MS-B86bl run on Sc₄HfRu(110) surface (space group P4/mmm, No. 123), thickness t = 6.8 Å finished: theoretical band gap = 0.00 eV
PBE0 run on BaAg₂GeSe₂S₂ (space group Fmm2, No. 42) finished: theoretical band gap = 1.53 eV
HSE06 run on ordered Hf₀.₅Ti₀.₅Si (space group C2, No. 5) finished: theoretical band gap = 0.00 eV
LDA run on CuAg3Cd2Ge2Se4Te4 (space group P1) finished: theoretical band gap = 0.00 eV
PBEsol run on Ba₄Zn (space group I4/m, No. 87) finished: theoretical band gap = 0.00 eV
PBEsol run on delafossite PdCoO₂(11-20) surface (space group R-3m, No. 166), thickness t = 7.0 Å finished: theoretical band gap = 0.00 eV; vs lab value: bulk PdCoO2 (R-3m): band gap 0 eV (a metal, no gap)
PBEsol run on Ti₄RuPd(110) surface (space group P4/mmm, No. 123), thickness t = 4.3 Å finished: theoretical band gap = 0.00 eV
r²SCAN run on Nb7Mn6 (space group R-3m), (10-11) surface, 4.2 Å film finished: theoretical band gap = 0.00 eV
HSEsol run on TiAl₂(001) surface (space group Pmmn, No. 59), thickness t = 8.4 Å finished: theoretical band gap = 0.00 eV
r2SCAN+rVV10 run on NiC₂N₂S₂ (space group C2/m, No. 12) finished: theoretical band gap = 1.26 eV; vs lab value: band gap 2.5 eV (powder, diffuse reflectance)
r2SCAN+SOC run on La2SbSe (space group R-3m), (11-20) surface, 6.6 Å film finished: theoretical band gap = 0.00 eV
r2SCAN-L run on Cs₂HgF₄(001) surface (space group I4/mmm, No. 139), thickness t = 21.4 Å finished: theoretical band gap = 2.36 eV
HSE06 run on niobium disulfide (NbS₂) (space group P4₂/mnm, No. 136) finished: theoretical band gap = 0.00 eV; vs lab value: NbS2 (phase not stated): band gap 0 eV (a metal, no gap)
HSE06+D3(BJ) run on Sn₃TeSe₈ (space group R-3m, No. 166), atomically thin sheet, 2 monolayers finished: theoretical band gap = 0.65 eV
HSE12s run on PdSnSe3 (space group P21/m) finished: theoretical band gap = 0.00 eV
HSE06 run on Ti₃W₄, (0001)-cut slab, slab thickness ca. 13 Å, Miller indices {111} in the underlying cubic lattice, Ta substitution at the outermost W positions finished: theoretical band gap = 0.00 eV